DFT results

Formula; Space group; System; Functional; Atomic volume [Å^3/atom]; experiment
In4BP5; Cm; under biaxial strain of +1% in the (001) plane; DFT-PBE; 23.2; -
TiWRh2; P4/mmm; under biaxial strain of -0.8% in the (001) plane; DFT-PBEsol; 14.3; -
B1 InN; -; -; DFT-PBE; 13.2; InN (P63mc): volume = 15.39 Å³/atom (diffraction)
BC2N; Pmm2; -; DFT (LDA); 5.7; -
PtSeTe; P3m1; under biaxial strain of -1.2% in the (10-10) plane; optB88-vdW; 23.7; -
Co2FeGa; Fm-3m; -; DFT-r2SCAN; 11.4; volume = 11.80 Å³/atom (diffraction)
IrAgCu2; Pmm2; -; PET-OMat-S (machine-learned potential); 14.2; -
CuAgCl2; P-4m2; pressurized to 1 GPa; DFT-PBEsol; 21.1; -
RuCo3Si8; C2/m; pressurized to 6 GPa; DFT-PBE; 13.0; -
BaPbTi2O6; Pm; -; MACE-MPA-0 (machine-learned potential); 13.3; -
Sr2CoReO6; I4/m; -; PBE+U; 12.7; volume = 12.30 Å³/atom (diffraction)
Cu2InAl3; Fmm2; -; PET-OMat-S (machine-learned potential); 16.2; -
InCu3O2; Pmma; -; revPBE; 16.5; -
CdSnSb2; P3m1; uniaxial [0001] strain of +1%; DFT-r2SCAN; 35.5; -
cubic perovskite SrTiO3; -; uniaxial [110] strain of +1%; DFT-PBE; 12.3; unstrained SrTiO3 (Pm-3m): volume = 11.85 Å³/atom (diffraction)
InAlP2; R-3m; -; PET-OMAD-S (machine-learned potential); 18.1; -
AgBiSCl2; Cmcm; -; PBE+D3(BJ); 23.7; volume = 24.02 Å³/atom (diffraction)
Sc2Y3GaN6; P4mm; -; DFT-PBE; 13.1; -
Ca2TiSnO6; P4/mmm; -; DFT (LDA); 11.9; -
Hf2ZrSnS8; P2/m; under biaxial strain of +1.2% in the (001) plane; MACE-MPA-0+D3(BJ) (machine-learned potential); 22.3; -
Mo; -; -; DFT-PBE; 15.8; volume = 15.59 Å³/atom (diffraction)
Fe3CoPt3Ni5; Pmmm; -; PET-OMat-S (machine-learned potential); 12.1; -
wurtzite CdSe; P63mc; -; DFT-PBEsol; 28.3; volume = 28.05 Å³/atom (diffraction)
Pb2NiWO6; Fm-3m; -; DFT-PBEsol; 12.3; -